Calculated properties

MgCd3Zn4O8 in Pm, +1.5% uniaxial strain along [001] by MACE-MPA-0 (machine-learned potential) -> strain energy per atom 1.145 meV/atom, applied uniaxial stress (σ > 0 for tension) 1.792 GPa
beta-Ge3N4, initialized in the P63 phase by WC (remark: doubtful: it includes the strain energy of another functional's geometry) -> formation energy from the elements -0.2 eV atom⁻¹ [experiment: Ge3N4 (phase not stated): formation enthalpy -65.3 kJ/mol (298 K)]
RhAl3 intermetallic in Pm-3m by PET-OMat-S (machine-learned potential) -> G_VRH 50.48 GPa, polycrystalline Young's modulus (Hill) 135.1 GPa, elastic stiffness c11 207.7 GPa, elastic stiffness c12 104.5 GPa, elastic stiffness c44 49.77 GPa, Voigt-Reuss-Hill Poisson ratio ν_VRH 0.338
SnSi3O8 in P3, at 1.5 GPa by DFT-r2SCAN -> unit-cell edge length a 5.085 Å, c-axis lattice parameter 8.989 Å, crystallographic density Dx 2.730 g/cm^3, average distance from each atom to its closest neighbor 1.632 Å, mean distance between the tin site and the 4 closest atoms 1.922 Å
sodium chloride NaCl in Fm-3m, at the lattice parameters of NaBr by DFT-PBE -> mean clamped-ion dielectric constant 2.341, directionally averaged long-wavelength refractive index 1.530, ne − no 0.000 [experiment: unstrained NaCl (cubic, Fm-3m): electronic permittivity 2.25; unstrained NaCl (rock salt, Fm-3m): refractive index 1.54 (at 2000 nm)]
PtPdGeSi in Pm, at the lattice parameters of NiPtGeSi by DFT-PBE -> average distance from each atom to its closest neighbor 2.425 Å, mean distance between the palladium site and the 10 closest atoms 2.651 Å
niobium vanadium nitride Nb4VN5 in I4/mmm, under biaxial strain of +2% in the (100) plane by DFT-PBEsol -> near-Fermi-level density of states (DOS, window half-width ≈ 0.2 eV) 0.537 states/eV per atom, spin polarisation near the Fermi level 17.65 %, largest atomic spin magnetic moment 0.962 Bohr magnetons, strain energy per atom 11.53 meV/atom, mean in-plane stress σ∥ (positive = tensile) 9.030 GPa
calcium palladium silicide CaPd2Si2 in I4/mmm by DFT-PBEsol -> crystallographic density Dx 6.014 g/cm^3, average distance from each atom to its closest neighbor 2.563 Å, unit-cell edge length a 4.164 Å, c-axis lattice parameter 9.846 Å, mean distance between the palladium site and the 4 closest atoms 2.439 Å [experiment: a = 4.22, c = 9.77 Å]
Pt2AuAg intermetallic in P2/m, under biaxial strain of +0.75% in the (001) plane by EAM (force field) -> strain energy per atom 1.396 meV/atom, mean in-plane stress σ∥ (positive = tensile) 1.882 GPa
LaBa2SbO6 in R-3, under biaxial strain of -2% in the (0001) plane by DFT (LDA) -> volume per atom 15 Å³ per atom
Ge2Sb2S5 in Cm, under biaxial strain of +1% in the (001) plane by DFT-PBEsol -> strain energy per atom 1.387 meV/atom, mean in-plane stress σ∥ (positive = tensile) 1.135 GPa
MgSiO3 in C2/m, +1.5% axial strain in the [010] direction by rigid-ion Morse (force field) -> volume per atom 10 Å³ per atom [experiment: unstrained MgSiO3 (Pbca): volume 10.39 Å³/atom (diffraction)]
TaTi3Si2Ge2 in Pmmm by DFT-PBE -> d_max from Ta to its first coordination shell 2.963 Å
HgZnSeTe in Pmm2, under biaxial strain of -1% in the (100) plane by Stillinger-Weber (force field) -> frequency of the lowest Γ-point optical mode (negative values denote imaginary frequencies) 78.82 cm-1
CoAu2Cu in C2/m by PET-OMat-S (machine-learned potential) -> bulk elastic modulus 138 GPa
Zn3Mg2S4Se in R3m, +1.5% axial strain in the [11-20] direction by DFT-PBE -> unit-cell edge length a 3.952 Å, c-axis lattice parameter 48.55 Å, crystallographic density Dx 3.393 g/cm^3, average distance from each atom to its closest neighbor 2.401 Å, smallest first-neighbour distance of sulfur 2.357 Å, d_max from S to its first coordination shell 2.470 Å